DFT results

Q: What does OFR2 give for A15 V3Ga [Pm-3n]?
A: The total magnetic moment per atom is 0.27 μB/atom.

In the lab, Na2In2SiS6 (Cc) shows a volume of 24.43 Å³/atom (293 K, diffraction).
Task: estimate the r2SCAN result for Na2In2SiS6 [Cc].
Answer: mean atomic volume 25.2 Å³/atom